As measured, As4 K2 Zn5 (Cmcm) has a volume of 21.57 Å³/atom (173 K, diffraction). As4 K2 Zn5 in No. 63 was studied in r2SCAN, where its volume equals 21.5 Å³/atom. Ba2ZrS4 in P42/ncm was studied in r2SCAN+rVV10, where its magnetic moment equals 0.00 μB/atom. Within r2SCAN, a (303̄1)-oriented Hf3 Sc1 Zr2 surface in No. 189 is found to have a surface energy of 1.93 J/m2. Experiment gives Au2 Ba1 O4 (I41/a) a volume of 15.14 Å³/atom (diffraction). Within r2SCAN, Au2 Ba1 O4 in No. 88 is found to have a volume of 15.4 Å³/atom. Within a photodiode's simulation (drift-diffusion, with HSE06's gap and AMSET on r2SCAN's bands), Ge2 Li1 N3 in No. 36 is found to have a bandwidth-efficiency product of 0.00 GHz and a quantum efficiency at 355 nm of 0.00 %. Within vdW-DF-cx, Al4SiC4 in P63mc is found to have a formation energy of -0.14 eV/atom. Sb1 Ti2 Zr1 in No. 131 (start: r²SCAN) was studied in G₀W₀@r2SCAN, where its lifetime of electrons at 2 eV by G0W0 equals 3.9 fs, its inelastic mean free path of electrons at 2 eV by G0W0 equals 0.8 nm, its lifetime of holes at 2 eV by G0W0 equals 2.2 fs, its inelastic mean free path of holes at 2 eV by G0W0 equals 0.5 nm and its inelastic mean free path of electrons at 5 eV by G0W0 equals 0.4 nm. α-Cu₃V₂O₈ was studied in Meep, on r2SCAN+U with the gap of HSE06, where its wire-grid extinction ratio at 193 nm equals 31.7 dB and its wire-grid transmittance at 193 nm equals 27 %.